Simulation summary

Compound & Symmetry & System & Method & Theoretical band gap E$_{g}$ [eV] & lab value \\
\hline
Ba$_{2}$Sc$_{2}$O$_{5}$ & Pbam & start: r²SCAN & GW (G0W0@r2SCAN) & 4.59 & - \\
orthorhombic Ag2SO4 & Fddd & - & r2SCANh & 2.68 & optical gap = 3.86 eV (at room temperature, by diffuse reflectance, on a polycrystalline sample) \\